Computed values

NiPt3 (R-3m) by GGA-PBEsol (remark: doubtful) => net moment 0.24 μB/atom
In5 La1 Ru1 (P4/mmm) by HSE06 => bulk modulus 75 GPa
Ir1 Li2 Sb1 (F-43m) by GGA-PBEsol => lowest optical phonon at the zone centre (negative if imaginary) 149.7 cm⁻¹, electron-phonon coupling constant λ 0.635, electrons' mean free path at 300 K 5.639 nm
Ag1 In2 P1 Se2 (I-4m2) by LDA (VWN) => calculated band gap 0.00 eV
InTe (indium monotelluride) (Pnnm) by LDA => energy of formation -0.29 eV/atom; vs lab value: InTe (I4/mcm): formation enthalpy = -71.2 kJ/mol (298.15 K, direct synthesis in a calorimetric bomb)
C4 Si1 Ta2 W1 (P3m1), biaxially strained by +0.8% in the (0001) plane by r²SCAN => lattice constant a 3.277 Å, lattice constant c 11.15 Å, density 9.961 g/cm³, mean distance to the nearest neighbour 1.981 Å, shortest distance from C to its first shell of neighbours 1.908 Å, longest distance from C to its first shell of neighbours 2.161 Å
Ag2 Au1 In1 (P4/mmm) by MACE-MPA-0 (machine-learned potential) => shear modulus (Hill average) 18.43 GPa, Young's modulus (Hill average) 51.46 GPa, elastic constant C11 99.97 GPa, elastic constant C12 81.92 GPa, elastic constant C13 70.09 GPa, elastic constant C33 100.5 GPa
Pd1 Sr2 (I4/mmm) by r²SCAN => volume 34.7 Å³/atom
Ba1 Bi2 Ca2 (P-3m1) by PET-OMAD-S (machine-learned potential) => volume 39.3 Å³/atom
Ga4 Mn1 (Im-3m), at 8 GPa by rSCAN => net moment 0.00 μB/atom
As3 B7 N4 (I-4m2) by GFN1-xTB (tight binding) => hole mass (harmonic mean over directions) 0.394 m_e
Mg6 O8 Ti1 (Fm-3m), uniaxially strained by -1.5% along [001] by HSE06 => lowest optical phonon at the zone centre (negative if imaginary) 189.8 cm⁻¹